{"formula": "FePt2Li", "sg": "#123", "xc": "rSCAN", "remark": "not the ground state; doubtful: it includes the strain energy of another functional's geometry", "formation enthalpy [eV per atom]": -0.45}
{"formula": "Pb3Zr2S7", "sg": "#139", "xc": "GGA-PBEsol", "remark": "doubtful: the gap is so narrow that the bands may be inverted", "harmonic average of the effective mass of holes over crystal directions [m_e]": 0.874}
{"formula": "TaNb5N6", "sg": "P-6m2", "case": "-1.2% biaxial strain in the (0001) plane", "xc": "PW91", "calculated VBM–CBM gap [eV]": 0.00}
{"formula": "ZrTaC2", "sg": "#166", "xc": "GGA-PBE", "V/N [Å³/atom]": 12.1}
{"formula": "Na2SeO", "sg": "#157", "xc": "GGA-PBEsol", "harmonic average of the effective mass of holes over crystal directions [m_e]": 2.131}
{"formula": "MnFe2Co3", "sg": "P4/mmm", "xc": "PET-OMat-S (machine-learned potential)", "formation enthalpy [eV per atom]": 0.04}
{"formula": "MnFeCo3Ni3", "sg": "Pmm2", "xc": "PET-OMat-S (machine-learned potential)", "VRH shear modulus G [GPa]": 79.77, "Hill Young's modulus EH [GPa]": 207.1}
{"formula": "BaSrTi2O6", "sg": "#123", "case": "P4/mmm order with 33% unlike pairs", "xc": "HSE03", "remark": "doubtful: it includes the strain energy of another functional's geometry", "total energy with respect to the I4mm-ordered phase [meV per atom]": -2.854}
{"formula": "TlBi2", "sg": "P6/mmm", "xc": "r2SCAN meta-GGA", "remark": "without LO-TO splitting", "ω_max(Γ) [cm-1]": 68}
{"formula": "CuAu-ordered Ga2PAs", "case": "-3% biaxial strain in the (001) plane", "xc": "GGA-PBEsol", "V/N [Å³/atom]": 20.6}
{"formula": "NbWO4", "sg": "#65", "case": "+0.8% biaxial strain in the (001) plane", "xc": "GGA-PBE", "a [Å]": 7.091, "lattice parameter b [Å]": 7.158, "c [Å]": 2.782, "density [g cm⁻³]": 8.016, "mean nearest-neighbour (NN) spacing [Å]": 2.022, "shortest bond length from W to its first coordination sphere [Å]": 1.984}
{"formula": "NiAs-type MnSe", "xc": "GGA-PBE", "V/N [Å³/atom]": 19.2, "experimental value": "MnSe (P63mc): volume 24.70 Å³/atom (diffraction)"}
{"formula": "K5SeCl3", "sg": "#189", "xc": "PET-OMAD-S (machine-learned potential)", "remark": "without LO-TO splitting", "ω_max(Γ) [cm-1]": 183}
{"formula": "CsO", "sg": "Immm", "xc": "GGA-PBE", "density [g cm⁻³]": 4.508, "mean nearest-neighbour (NN) spacing [Å]": 2.241, "a [Å]": 4.371, "lattice parameter b [Å]": 6.576, "c [Å]": 7.633, "mean distance d_avg of the 6 nearest atoms from the Cs site [Å]": 3.043, "experimental value": "density 4.74 g/cm³ (powder, X-ray density), a = 4.322 Å (experimental cell quoted beside DFT, on the paper's own axes)"}
{"formula": "NiCl2", "case": "sheet", "xc": "HSE06 hybrid DFT", "E_vac − E_VBM [eV]": 7.92}
{"formula": "Al2O3", "sg": "R3m", "case": "+2.4% uniaxial strain along [0001]", "xc": "PW91", "remark": "without LO-TO splitting", "ω_max(Γ) [cm-1]": 840, "experimental value": "unstrained Al2O3 (corundum, R-3c): highest zone-centre phonon 751 cm⁻¹ (ceramic, Raman backscattering)"}
{"formula": "Ba3GaPO7", "sg": "#186", "xc": "r2SCAN meta-GGA", "remark": "doubtful: it includes the strain energy of another functional's geometry", "formation enthalpy [eV per atom]": -2.84}
{"formula": "NiSnSe", "sg": "#198", "xc": "DFT-LDA", "electronic DOS in a window of about ±0.4 eV centered on the Fermi energy [states/eV per atom]": 0.379}
{"formula": "trigonal Te", "sg": "P3121", "xc": "PET-MAD-S 1.6+D3(BJ) (machine-learned potential)", "VRH shear modulus G [GPa]": 9.67, "Hill Young's modulus EH [GPa]": 25.34, "elastic stiffness c11 [GPa]": 29.17, "elastic stiffness c12 [GPa]": 11.72, "elastic stiffness c13 [GPa]": 21.70, "elastic stiffness c33 [GPa]": 48.37, "experimental value": "shear modulus 16 GPa (trigonal), Young's modulus 42.66 GPa, C11 33 GPa, C12 8.6 GPa (trigonal, adiabatic), C13 24.5 GPa (single crystal), C33 70.8 GPa (trigonal, single crystal, 298 K)"}
{"formula": "Ca3PbF8", "sg": "P4/mmm", "case": "+3.6% shear strain between [110] and [001]", "xc": "HSE06@PBE", "calculated Eg (direct) [eV]": 6.059}
{"formula": "Ca5Ga2As6", "sg": "Pbam", "case": "at 2 GPa", "xc": "HSE06@PBE", "calculated Eg (direct) [eV]": 0.748}
{"formula": "GeSi5N8", "sg": "I-4", "case": "+3% biaxial strain in the (100) plane", "xc": "PET-OMat-S (machine-learned potential)", "V/N [Å³/atom]": 10.4}
{"formula": "InGaS2", "sg": "#160", "case": "+2% biaxial strain in the (0001) plane", "xc": "MACE-MPA-0+D3(BJ) (machine-learned potential)", "V/N [Å³/atom]": 25.1}
{"formula": "Sc2Ni2Sn", "sg": "#127", "xc": "GGA-PBE", "formation enthalpy [eV per atom]": -0.61}
{"formula": "Ba3LaBi2", "sg": "#71", "xc": "GGA-PBEsol", "a [Å]": 4.961, "lattice parameter b [Å]": 5.244, "c [Å]": 18.62, "density [g cm⁻³]": 6.643, "mean nearest-neighbour (NN) spacing [Å]": 3.516}
{"formula": "AgAuClBr", "sg": "#156", "xc": "GGA-PBEsol", "calculated VBM–CBM gap [eV]": 0.00}
{"formula": "Y4GaAlAs6", "sg": "#156", "xc": "GGA-PBEsol", "calculated Eg (direct) [eV]": 0.549}
{"formula": "SiSn", "sg": "#8", "case": "+1.5% uniaxial strain along [010], other dimensions held", "xc": "DFT-LDA", "electronic DOS in a window of about ±0.2 eV centered on the Fermi energy [states/eV per atom]": 0.065, "strain energy Es [meV per atom]": 2.155, "σ (uniaxial, tension positive) [GPa]": 1.715}
{"formula": "BaH2", "sg": "#62", "xc": "GGA-PBEsol", "density [g cm⁻³]": 4.398, "mean nearest-neighbour (NN) spacing [Å]": 2.627, "a [Å]": 6.641, "lattice parameter b [Å]": 4.112, "c [Å]": 7.707, "mean distance d_avg of the 9 nearest atoms from the Ba site [Å]": 2.740, "experimental value": "density 4.21 g/cm³ (298 K), a = 6.782, b = 4.16, c = 7.843 Å (orthorhombic cotunnite-type, 298 K, Pnma setting, neutron powder diffraction, on the paper's own axes)"}
{"formula": "AlInGa2O6", "sg": "#164", "xc": "GLLB-SC", "calculated VBM–CBM gap [eV]": 4.34}
{"formula": "defect chalcopyrite HgGa2S4", "sg": "I-4", "case": "+2% uniaxial strain along [001]", "xc": "GGA-PBEsol", "harmonic average of the effective mass of holes over crystal directions [m_e]": 0.376, "strain energy Es [meV per atom]": 0.903, "σ (uniaxial, tension positive) [GPa]": 0.717}
{"formula": "SnGe3Se4", "sg": "#6", "xc": "rev-vdW-DF2", "V/N [Å³/atom]": 24.5}